Computed values

Q: What does DFT-PBEsol give for Nb4InC2Se [P-6m2]?
A: The mean atomic volume is 14.9 Å³/atom.

Q: What does DFT-PBEsol give for cubic CsKPRb [F4̄3m]?
A: The direction-averaged hole mass m_h (harmonic mean) is 0.836 m_e, the isotropic shear modulus μ (Hill approximation) is 7.44 GPa, the E_VRH is 19.40 GPa, the single-crystal elastic constant C11 is 23.41 GPa and the single-crystal elastic constant C12 is 12.90 GPa.

Task: estimate the HISS+SOC result for monoclinic Ga₂S₂Se₂Zn [C2].
Answer: direction-averaged hole mass m_h (harmonic mean) 0.419 m_e, isotropic shear modulus μ (Hill approximation) 31.26 GPa, E_VRH 78.00 GPa, max. Γ phonon freq. (computed cell) 358.8 cm⁻¹, enthalpy of mixing ΔH_mix from the I4̄2m end members ZnGa₂Se₄ and ZnGa₂S₄ 4.478 meV/atom and ν_VRH 0.247

Task: estimate the SCAN+rVV10 result for orthorhombic nickel monosilicide (NiSi) [Pmmn].
Answer: mean atomic volume 11.2 Å³/atom
When NiSi (Pnma) is measured, the volume is 12.15 Å³/atom (diffraction).

Task: estimate the AM05 result for monoclinic zinc tungstate (ZnWO₄) [P2/c] ([010] axis strained uniaxially by +2%).
Answer: elastic strain energy 1.864 meV/atom and uniaxial normal stress (compression negative) 2.653 GPa

Task: estimate the DFT-PBEsol result for triclinic AsFe₂PTe₂ [P1̄].
Answer: mean atomic volume 16.7 Å³/atom

Q: What does DFT-PBEsol give for SrCaO2 [P4/mmm] (at 6 GPa)?
A: The mean atomic volume is 14.6 Å³/atom.

Q: What does DFT-PBEsol give for Sr2PdPtSn6 [Amm2]?
A: The mean density of states in a window of roughly ±0.4 eV centred on E_F is 0.342 states/eV per atom, the max. Γ phonon freq. (computed cell) is 201.9 cm⁻¹ and the enthalpy of mixing ΔH_mix from the I4mm end members SrPdSn₃ and SrPtSn₃ is 0.652 meV/atom.